Cd<sub>2</sub>Hg<sub>2</sub>STe<sub>3</sub> (space group Pm, monoclinic) was studied in PW91, where its calculated bandgap equals 0.00 eV.

Mg<sub>3</sub>CdCo<sub>2</sub>Te<sub>6</sub> (space group Pm, monoclinic) was studied in SevenNet-l3i5 (machine-learned potential) (remark: without LO-TO splitting), where its highest optical phonon frequency at Γ equals 262 cm-1.

half-Heusler TiPtSn was studied in GGA-PBE, where its electron effective mass equals 0.59 m₀.

GaAl<sub>6</sub>NAs<sub>6</sub> (space group Imm2, orthorhombic) was studied in PET-OMAD-S+D3(BJ) (machine-learned potential), where its bulk modulus B<sub>0</sub> equals 82 GPa.

Mn<sub>3</sub>S<sub>2</sub>Se (space group I-4m2, tetragonal) was studied in GGA-PBE (remark: not the ground state), where its cell volume per atom equals 23.6 A^3/atom.

Within DFT-LDA, NaInS2 (space group R-3m) (+1.2% biaxial strain in the (0001) plane) is found to have a calculated minimum direct band gap of 1.863 eV.

Within MACE-MPA-0 (machine-learned potential), SrRuO2S (space group P4/mmm) (remark: without LO-TO splitting) is found to have a highest optical phonon frequency at Γ of 447 cm-1.

Within PET-OMat-S (machine-learned potential), Sr2HfZrN4 (space group C2/m) (+4.5% uniaxial strain along [100]) is found to have a cell volume per atom of 15.0 A^3/atom.

Within r²SCAN+rVV10, WMoS<sub>2</sub>Se<sub>2</sub> (space group Pm, monoclinic) (+1% (001) biaxial strain) is found to have a calculated bandgap of 0.70 eV. Experimentally, WMoS2Se2 (alloy, P63/mmc) has an optical gap of 1.74 eV (nanostructure, UV-Vis absorbance).

HgSnN<sub>2</sub> (space group R3m, rhombohedral) (-1.2% axial strain in the [11-20] direction) was studied in GGA-PBEsol, where its average transverse strain equals 0.466 %.

Within GGA-PBE, AgHgAsS<sub>3</sub> (space group Cc, monoclinic) (-1% (001) biaxial strain) is found to have a lattice parameter a of 6.717 Å, a cell length b of 11.40 Å, a c-axis length of 7.942 Å, a density of 5.678 g/cc, a ⟨d<sub>NN</sub>⟩ of 2.366 Å and a shortest As–neighbor distance in the first coordination shell of 2.277 Å. When AgHgAsS3 (Cc) is measured, a = 6.643, c = 7.732 Å (X-ray diffraction, on the paper's own axes). When unstrained AgHgAsS3 (laffittite, Cc) is measured, the density is 6.11 g/cm³.

Ga3AlAs2P2 (space group P3m1) was studied in PET-MAD-S 1.6 (machine-learned potential), where its formation enthalpy equals -0.51 eV/atom.

Within MACE-MPA-0 (machine-learned potential), SrPbZr<sub>2</sub>O<sub>6</sub> (space group I-42m, tetragonal) is found to have a cell volume per atom of 14.5 A^3/atom.

ZnCdSSe (space group Pm, monoclinic) (+2% axial strain in the [010] direction) was studied in Stillinger-Weber (force field), where its cell volume per atom equals 23.9 A^3/atom.

Within PET-OMat-S (machine-learned potential), TlGaBi2 (space group P4/mmm) is found to have a cell volume per atom of 29.6 A^3/atom.

Within GGA-PBE, AuGaTe<sub>2</sub> (space group R3m, rhombohedral) is found to have a density of 6.801 g/cc, a ⟨d<sub>NN</sub>⟩ of 2.697 Å, a lattice parameter a of 4.525 Å, a c-axis length of 21.55 Å and a mean Ga-site bond distance (CN = 4) of 2.775 Å.

In<sub>2</sub>GeS (space group R3m, rhombohedral) was studied in SevenNet-0 (machine-learned potential), where its formation enthalpy equals -0.23 eV/atom.

Within GGA-PBE, NaBiO<sub>2</sub> (space group R-3m, rhombohedral) (+3% (10-10) biaxial strain) is found to have an elastic strain energy of 9.816 meV/atom and a direction-averaged in-plane stress σ<sub>ip</sub> (positive for tension) of 3.390 GPa.

Within GGA-PBEsol, Ti<sub>2</sub>MoCo (space group P4/mmm, tetragonal) is found to have a lattice parameter a of 3.040 Å, a c-axis length of 6.054 Å, a density of 7.440 g/cc and a ⟨d<sub>NN</sub>⟩ of 2.613 Å.

Within r²SCAN, HfTa2ZrSi4 (space group Pmm2) is found to have an electronic density of states near the Fermi level (within about 0.2 eV) of 0.396 states/eV per atom.

Cu3Au-type ZrIr<sub>3</sub> (+0.5% (001) biaxial strain) was studied in DFT-LDA, where its electronic density of states near the Fermi level (within about 0.2 eV) equals 0.725 states/eV per atom and its mean Fermi speed equals 4.973 10⁵ m/s.

Within r²SCAN, Au (P = 7.5 GPa) is found to have a cell volume per atom of 16.8 A^3/atom. Experimentally, Au (Fm-3m) at ambient pressure has a volume of 16.88 Å³/atom (293 K, diffraction).

Pt<sub>5</sub>SSe<sub>5</sub>Te<sub>4</sub> (space group P3m1, trigonal) (ε<sub>biax</sub> = -3% in the (0001) plane, all other strains zero) was studied in DFT-LDA, where its calculated bandgap equals 0.00 eV.

Within GGA-PBE, InGa<sub>2</sub>BSb<sub>4</sub> (space group P3m1, trigonal) is found to have a formation enthalpy of 0.16 eV/atom.

Within PBEsol+D3(BJ), ZnHgCl<sub>4</sub> (space group P-4m2, tetragonal) (remark: doubtful: it includes the strain energy of another functional's geometry) is found to have a formation enthalpy of -0.93 eV/atom.

Within GGA-PBEsol, Cd<sub>3</sub>HgTe<sub>4</sub> (space group Cm, monoclinic) (-1% (010) biaxial strain) is found to have a cell volume per atom of 34.0 A^3/atom.

B2 VRu (space group Pm-3m) (+1% biaxial strain in the (001) plane) was studied in GGA-PBE (remark: without LO-TO splitting), where its highest optical phonon frequency at Γ equals 67 cm-1.

Within GGA-PBEsol, K<sub>4</sub>PtNi (space group R-3m, rhombohedral) (-1% axial strain in the [1-100] direction) is found to have a c-axis length of 26.44 Å, a density of 3.168 g/cc, a ⟨d<sub>NN</sub>⟩ of 3.228 Å, a shortest Ni–neighbor distance in the first coordination shell of 3.270 Å, a longest Ni bond length in the first coordination shell of 3.373 Å and an average transverse strain of 0.347 %.

2H-SnS<sub>2</sub> (-1.2% (0001) biaxial strain) was studied in vdW-DF-cx, where its calculated minimum direct band gap equals 1.796 eV. Measurements on unstrained SnS2 (CdI2 type (C6), P-3m1) find a smallest direct gap of 2.88 eV (direct transition, optical absorption).

Within LDA (VWN), A-type Pr<sub>2</sub>O<sub>3</sub> (space group P-3m1, trigonal) (+2% (10-10) biaxial strain) is found to have an electronic density of states near the Fermi level (within about 0.2 eV) of 3.620 states/eV per atom, a spin polarization near E<sub>F</sub> of 100 % and a maximum local spin moment of 1.925 Bohr magnetons.

Within SevenNet-l3i5 (machine-learned potential), L12 AgAu3 (space group Pm-3m) (+1% biaxial strain in the (001) plane) is found to have an elastic strain energy of 0.693 meV/atom and a direction-averaged in-plane stress σ<sub>ip</sub> (positive for tension) of 0.594 GPa.

NaLiAl2O4 (space group Pc) (+1% biaxial strain in the (100) plane) was studied in HSE06@PBE, where its calculated minimum direct band gap equals 5.960 eV.